Formula & Space group & Case & Theory & Remark & Result & measured \\
\hline
Na₁₄Ni₂O₉ & No. 147 & - & PBE+U & - & volume 14.3 Å³ per atom & - \\
RuIr & No. 166 & [0001]–[1-100] shear strain: +2.4% & CHGNet 0.3.0 (machine-learned potential) & - & energy relative to the unstrained cell 1.601 meV/atom; shear stress 1.452 GPa & - \\
cubic Li₃Bi & - & - & PBE & - & lowest optical phonon at the zone centre (negative if imaginary) 156.9 cm⁻¹ & - \\
InCo₃BiS₂ & No. 166 & - & revTPSS & - & density of states within about 0.2 eV of the Fermi level 0.342 states/eV per atom; spin polarisation near the Fermi level 59.88 %; largest spin moment on one atom 0.354 μB & - \\
SnGeSi & Imm2 & +1% uniaxial strain along [100] & PET-OMAD-S (machine-learned potential) & - & volume 25.4 Å³ per atom & - \\
PrVO₂S & No. 123 & - & PBE & - & magnetic moment 0.74 μB per atom & - \\
BiWVO₆ & No. 12 & - & r2SCAN & - & largest spin moment on one atom 1.900 μB & - \\
Al & - & - & RPBE & - & volume 16.3 Å³ per atom & volume = 16.41 Å³/atom (diffraction) \\
Sn3Se5Te & - & sheet, on the lattice of Mo3Se5Te & r2SCAN & doubtful & work function 5.55 eV & - \\
TaSiC₂ & No. 156 & - & r2SCAN & doubtful: it includes the strain energy of another functional's geometry & formation energy 0.01 eV per atom & - \\
CaCu₂P₂ & No. 139 & lattice fixed to that of CaPd₂P₂ & PBEsol & - & density of states within about 0.2 eV of the Fermi level 0.271 states/eV per atom & - \\
MoFe2B4 & Immm & +2.25% biaxial strain in the (100) plane, other dimensions held & PBE & - & mean distance to the nearest neighbour 1.972 Å; shortest distance from Fe to its first shell of neighbours 2.117 Å; longest distance from Fe to its first shell of neighbours 2.211 Å & - \\
GeSi5N8 & Pm & +3% uniaxial strain along [010] & HSE06@PBE & - & calculated band gap 4.91 eV & - \\
RhCuAl2 & P4/mmm & - & PBE & - & formation energy -0.64 eV per atom & - \\
Mg2GeO4 & P-3m1 & -0.5% biaxial strain in the (0001) plane & PBE & - & strain normal to the (0001) plane 0.178 % & - \\
HfTiN₂ & No. 187 & biaxial ε∥ = -2%, (10-10) plane & PBEsol & - & lattice constant c 5.437 Å; density 10.21 g/cm³; mean distance to the nearest neighbour 2.160 Å; shortest distance from N to its first shell of neighbours 2.140 Å; longest distance from N to its first shell of neighbours 2.223 Å; strain normal to the (10-10) plane 1.069 % & - \\
HfO2 & P42/nmc & -0.75% biaxial strain in the (001) plane & GW (G0W0 from LDA) & - & calculated smallest direct gap 6.546 eV & unstrained HfO2 (monoclinic, P21/c): smallest direct gap = 5.61 eV (powder, 300 K, diffuse reflectance) \\
BaSrHf₂O₆ & No. 25 & - & PBE+rVV10L & - & electron effective mass 0.48 electron masses & - \\
CdCl2 & R-3m & - & PBE+D4 & - & volume 25.1 Å³ per atom & volume = 24.94 Å³/atom (diffraction) \\
Na₂BaNBr & No. 123 & (110) plane strained biaxially by +3%, remaining dimensions unchanged & PBEsol & - & density of states within about 0.2 eV of the Fermi level 0.306 states/eV per atom; energy relative to the unstrained cell 9.334 meV/atom; mean in-plane stress, positive in tension 1.966 GPa & - \\
BAlN₂ & No. 8 & - & rSCAN & - & formation energy -1.19 eV per atom & - \\
Ca₄SeTe₃ & No. 115 & - & WC & - & electron effective mass 0.27 electron masses & - \\
R8 Ge & - & - & GFN1-xTB (tight binding) & - & volume 22.4 Å³ per atom & Ge (Fd-3m): volume = 22.64 Å³/atom (298 K, diffraction) \\
Si₄Ge₃Sn & No. 6 & biaxial ε∥ = -1.5%, (100) plane & PBE & - & volume 22.7 Å³ per atom & - \\
InGaO3 & Cm & +2% uniaxial strain along [010] & HSEsol & doubtful: it includes the strain energy of another functional's geometry & energy relative to the unstrained cell 6.773 meV/atom & - \\
SiSn & Imm2 & - & r2SCAN & - & bulk modulus 63 GPa & - \\
MgCd₃O₄ & No. 38 & - & r2SCAN & - & lattice constant a 3.513 Å; lattice constant b 8.686 Å; lattice constant c 8.318 Å; density 5.568 g/cm³; mean distance to the nearest neighbour 2.076 Å & - \\
Ga₂AlPAs₂ & No. 156 & - & MACE-MPA-0 (machine-learned potential) & - & volume 22.6 Å³ per atom & - \\
ZrSn₂S₆ & - & 2D sheet, lattice fixed to that of TiSn₂S₆ & LAK & - & ionization energy 6.99 eV & - \\
W & - & - & r2SCAN & - & density of states within about 0.2 eV of the Fermi level 0.385 states/eV per atom; mean Fermi velocity 8.419 10⁵ m/s & - \\
LiAuF₆ & No. 148 & biaxial ε∥ = +1.6%, (0001) plane & LDA & - & energy relative to the unstrained cell 1.125 meV/atom; mean in-plane stress, positive in tension 1.045 GPa & - \\
W₄Ag & No. 87 & - & LDA & doubtful: it includes the strain energy of another functional's geometry & formation energy 0.49 eV per atom & - \\